Computed values

C9H10CeNO12(1 0 0) surface [P-1] (outermost layer H, subsurface O (out of HO), H (out of HO) and 2 O) was studied in r²SCAN+rVV10, where its moment within spheres of topmost atoms (Ce) equals 0.92 μB.
Within r2SCAN meta-GGA, ZrNiAl-type HfRuP(10-10) surface (outermost layer Ru, subsurface P) is found to have a work function of 4.04 eV.
Al on Hf's site next to Ti on Hf's site in HfZrO4 [Pc] (an ordered alloy) was studied in PBE0 (remark: Al_Hf–Ti_Hf(+1) can rearrange into a lower defect; Al_Hf–Ti_Hf can rearrange into a lower defect; the host may rearrange around Al_Hf–Ti_Hf(+1)), where its transition level above valence band (+1/0) equals 1.01 eV.
Within r2SCAN meta-GGA, IrSn2(1 0 0) surface [Fm-3m] (outermost layer a half layer of Ir, subsurface 2 Sn) is found to have an outer atoms move out from slab middle (Ir) of -0.40 Å.
Within r2SCAN meta-GGA, Sr3Cr2O8(01-15) surface [R-3m] (outermost layer O, subsurface 2 O) is found to have an outer atoms move out from slab middle (O) of -0.07 Å.
Sn diffusing interstitially in zinc-blende boron arsenide (charge state +2) was studied in HSE06 hybrid DFT (remark: r2SCAN's barrier changed by +1.13 eV from the smaller supercell to the larger, so it may not be converged in the cell's size; In r2SCAN the search met a form with two or more host atoms on other elements' sites, 2.9 eV under the path's top; this method missed its lab check), where its migration barrier (in all three dimensions) equals 3.10 eV.
Within r²SCAN+rVV10 with HSE06 band edges, Te_Sb in hexagonal rubidium antimonide is found to have a transition level above valence band (+1/0) of 0.63 eV and a transition level below conduction band (+1/0) of 0.02 eV.
Within r2SCAN meta-GGA, GaSi23(1 0 0) surface [Pm-3n] (outermost layer GaSi6, subsurface 2 Si) is found to have a work function of 4.73 eV.
Within r2SCAN meta-GGA, fcc calcium(1 1 0) surface [Fm-3m] (outermost layer a half layer of Ca, subsurface Ca) is found to have a work function of 2.91 eV. As measured, Ca (Fm-3m) has a work function of 2.87 eV.
The (001) surface of SrGa2As2 [P2/m] (ending in Ga over As and Sr, from the bulk band edges) was studied in r2SCAN meta-GGA, where its electron affinity equals 2.93 eV.
Within r²SCAN+U, a random alloy of Sr2V0.75Fe0.25O4 [I4/mmm] (remark: One of its two starts of the spins gave no result, and may have been far lower, so its energies are only upper limits) is found to have a volume of 13.3 Å³/atom.
Within HSE06 hybrid DFT, SbAs3Se6(1 0 -2) surface [P2_1/m] (outermost layer Se, subsurface Sb, from the bulk band edges) is found to have an ionization potential of 5.27 eV.
Within DD-RSH-CAM, Zr_Sn in Zr3Sn2Se8 [C2/m] (remark: further charges may be stable) is found to have a transition level above valence band (+2/+1) of 0.85 eV, a transition level below conduction band (+2/+1) of 0.00 eV, a transition level above valence band (+1/0) of 0.85 eV and a transition level below conduction band (+1/0) of 0.00 eV.
V on Zn's site in Cu2ZnGeTe3S [Cm] (in the growth that favours it most) was studied in r²SCAN+rVV10 with HSE06 band edges, where its formation energy with Fermi level at valence band top (charge +1) equals 0.94 eV, its formation energy with Fermi level at valence band top (charge 0) equals 1.21 eV and its formation energy with Fermi level at valence band top (charge -1) equals 2.22 eV.
Cu4TiS4(0 0 1) surface [I-42m] (outermost layer Cu, subsurface 2 S) was studied in r2SCAN meta-GGA, where its outer atoms move out from slab middle (Cu) equals -2.26 Å.
O_Te in InSiTe3 [C2/m] (Wyckoff position 8j (0.24, 0.17, 0.74), chemical potential limit giving the lowest defect formation energy) was studied in r²SCAN+rVV10 with HSE06 band edges, where its formation energy with Fermi level in mid gap equals 2.23 eV.
Within r²SCAN+rVV10, NbSe2I2 [C2/m] is found to have a layer electron affinity of 4.12 eV, a layer thickness between outermost nuclei of 4.37 Å, a layer spacing in the crystal of 7.00 Å and a shortest contact between layers of 3.81 Å.
ErCuSn(20-21) surface [P6_3/mmc] (outermost layer a half layer of Er, subsurface Sn) was studied in r2SCAN meta-GGA, where its work function equals 3.93 eV.
F_S in Cu2ZnSiTeS3 [Cm] (lattice site 2a (0.86 0 0.71), growth environment most favourable for its incorporation) was studied in r²SCAN with HSE06 band edges, where its formation energy with Fermi level in mid gap equals 1.62 eV.
Within r2SCAN meta-GGA, MgIrF6(0001) surface [R-3] (outermost layer a half layer of Mg, subsurface 3 F) is found to have a moment within spheres of topmost atoms (Ir) of 0.47 μB.
Within r²SCAN+rVV10, NiS6F2(1 1 1) surface [C2/m] (outermost layer S, subsurface S, S (out of SF), S (out of SF) and S, from the bulk band edges) is found to have an ionization potential of 5.25 eV.
A (0 0 1)-oriented surface of Fe(SO4)F (iron fluorosulfate) [C2/c] (outermost layer a half layer of Fe, subsurface O, from the bulk band edges) was studied in r²SCAN+U, where its electron affinity equals 6.85 eV.
Within r²SCAN with HSE06 band edges, Mg_Y in Y3GaS6 [Cmc2_1] (8b site (0.18, 0.4, 0.09), under growth conditions most favorable to the defect) is found to have a formation energy with Fermi level at valence band top (charge +1) of -0.08 eV and a formation energy with Fermi level at valence band top (charge -1) of 2.00 eV.
Sc on Zr's site in 1T-ZrSe2 [P-3m1] was studied in r²SCAN+rVV10 with HSE06 band edges, where its transition level above valence band (0/-1) equals 0.01 eV and its transition level below conduction band (0/-1) equals 0.96 eV.
Se on O's site in YBO2Se [Cmc21] (site 4a at 0 0.12 0.52) was studied in r²SCAN with HSE06 band edges, where its transition level above valence band (+1/0) equals 0.70 eV, its transition level below conduction band (+1/0) equals 2.58 eV, its transition level above valence band (0/-1) equals 3.05 eV and its transition level below conduction band (0/-1) equals 0.23 eV.
Within r²SCAN+rVV10 with HSE06 band edges, Mo_As in Ba(AsF6)2 (barium hexafluoroarsenate) [P1] (site at 0.49 0.54 0.26, multiplicity 1, Wyckoff letter a) is found to have an emission width at 300 K (electron capture at charge +1) of 0.70 eV.
Within r2SCAN meta-GGA, Ge at infinite dilution in Re3As7 [Im-3m] (remark: it replaces As) is found to have a heat of solution at saturation of -0.35 eV and a change of volume of -1.7 Å³ per solute atom.
pyrite-type zinc diselenide(1 0 0) surface [Pa-3] (outermost layer Se, subsurface Zn) was studied in r2SCAN meta-GGA, where its tensile surface stress averaged over directions equals 1.4 N/m.
A (1 0 0)-oriented surface of Sb2Se3 (antimony(III) selenide) [P2_1/m] (outermost layer Se, subsurface SbSe) was studied in r²SCAN+rVV10, where its surface energy equals 0.33 J/m2.
hexagonal Pd2Ge(10-10) surface (outermost layer Pd, subsurface Ge, Pd and Pd2Ge) was studied in r2SCAN meta-GGA, where its work function equals 4.63 eV.
Within r2SCAN meta-GGA, a randomly substituted solid solution of Zr2Si0.5Rh0.5 [I4/mcm] is found to have a mean nearest neighbour distances (Zr–Si) of 2.81 Å, a mean nearest neighbour distances (Zr–Rh) of 2.83 Å, a mean nearest neighbour distances (Si–Si) of 2.72 Å, a mean nearest neighbour distances (Si–Rh) of 2.70 Å and a mean nearest neighbour distances (Rh–Rh) of 2.71 Å.
Sr2Cu2ZnO2S2(0 0 1) surface [I4/mmm] (outermost layer a half layer of S, subsurface 2 Cu, from the bulk band edges) was studied in HSE06 hybrid DFT, where its electron affinity equals 4.70 eV.